Calculated properties

| Formula | Space group | System | Theory | Remark | Result | measured |
|---|---|---|---|---|---|---|
| Sr2Cu2O5 | Pbam, #55 | uniaxially strained by -1% along [001] | AM05 | - | calculated bandgap energy 0.00 eV | - |
| In3VO7 | R3m, #160 | under biaxial strain of -1% in the (0001) plane | HSE06 | - | calculated bandgap energy 4.31 eV | - |
| ZrTi5C4 | P3m1, #156 | - | MS1 | - | V/N 12.9 A^3/atom | - |
| ReSSe | Cm, #8 | - | BEEF-vdW | doubtful: it includes the strain energy of another functional's geometry | formation energy per atom -0.24 eV atom⁻¹ | - |
| Ba4Sn | I4/m, #87 | - | PBEsol | without LO-TO splitting | top zone-centre optical mode 108 cm⁻¹ | - |
| Pt3CuNi4 | Pmm2, #25 | - | PBEsol | - | formation energy per atom -0.03 eV atom⁻¹ | - |
| B5AlN4P2 | R3, #146 | - | LDA | - | me* 0.77 m₀ | - |
| YScAu2Si2 | P3m1 | - | r2SCAN+rVV10 | doubtful: it includes the strain energy of another functional's geometry | formation energy per atom -0.87 eV atom⁻¹ | - |
| A15 Nb3Sn | - | - | HSE06 | - | formation energy per atom -0.26 eV atom⁻¹ | NbSn0.3333 (alloy, Pm-3n): formation enthalpy = -21.59 kJ/mol (298 K, Knudsen effusion mass spectrometry at high temperature) |
| Co2FeNiS6 | R3, #146 | uniaxially strained by -0.75% along [0001] | SevenNet-l3i5 (machine-learned potential) | - | V/N 14.1 A^3/atom | - |
| Ca2CrP3 | P-1, #2 | -3% (001) biaxial strain, out-of-plane dimension fixed | SCAN+rVV10 | - | N(E) within ~0.4 eV of EF 0.383 states/eV per atom | - |
| Ta2CrCo | P4/mmm, #123 | - | HSE06 | - | calculated bandgap energy 0.00 eV | - |
| LiHTe | Pmc21, #26 | - | PET-OMAD-S+D3(BJ) (machine-learned potential) | - | formation energy per atom -0.37 eV atom⁻¹ | - |
| K4IrS4 | C2/m, #12 | - | HSE06 | not the ground state | frequency of the lowest Γ-point optical mode (negative values denote imaginary frequencies) 63.61 cm⁻¹ | - |
| Pb2ZnNSb | P21/m, #11 | - | SevenNet-0 (machine-learned potential) | - | frequency of the lowest Γ-point optical mode (negative values denote imaginary frequencies) 20.42 cm⁻¹ | - |
| GaAl5SbAs5 | Pmm2, #25 | [100]–[010] shear strain: +4.5% | r2SCAN+rVV10 | doubtful | me* 0.34 m₀ | - |